Calculated properties

rhombohedral ZrTa₂C₂ (R3̄m) by PBEsol -> ΔHf -0.8 eV per atom
orthorhombic GdMnNiB₆ (Imm2) by r2SCAN -> D_calc 6.81 g/cc, cohesive energy Ec 5.92 eV per atom, N(EF) 0.267 per eV per atom
CdIn2Se4 (I-42m) by HSE06 -> calculated energy gap 1.7 eV [lab value: CdIn2Se4 (α, P-42m): band gap = 1.51 eV (indirect, absorption edge)]
tetragonal CoAl₃Te (P4/nmm) by r2SCAN+rVV10 -> D_calc 4.56 g/cc, E_compound − E_competing phases 132 meV atom⁻¹, cohesive energy Ec 4.06 eV per atom, N(EF) 0.38 per eV per atom
CaCd2 (P63/mmc) by r2SCAN -> D_calc 5.89 g/cc, E_compound − E_competing phases -62 meV atom⁻¹, cohesive energy Ec 1.78 eV per atom, N(EF) 0.42 per eV per atom
orthorhombic InTeCl (Pnnm) by derived from a calculation of effective masses (r2SCAN on HSE06+D3's structure, without spin-orbit coupling) -> r2SCAN-calculated average conduction-band effective mass parallel to the layers 0.23 mₑ
AcAl2 (P63/mmc) by r2SCAN, for the best-conducting or the mean polarisation -> lowest plasmon excitation energy (polarization-averaged or polarized along the best-conducting direction) 12.39 eV
monoclinic WMoTe₄ (Pm), treated as non-magnetic by HSE06 -> ΔHf -0.2 eV per atom
cubic Pt₇Al (Fm3̄m) by r2SCAN -> ΔHf -0.4 eV per atom
rhombohedral HgHfO₃ (R3̄c) by r2SCAN -> G 77.3 GPa, Young modulus 204 GPa
MnP-type RhSb by r2SCAN+rVV10 -> V/N 18 Å3/atom [lab value: volume = 18.23 Å³/atom (diffraction)]
rhombohedral Y₂CI₂ (R3̄m) by r2SCAN+D4 -> CBM effective mass 0.55 mₑ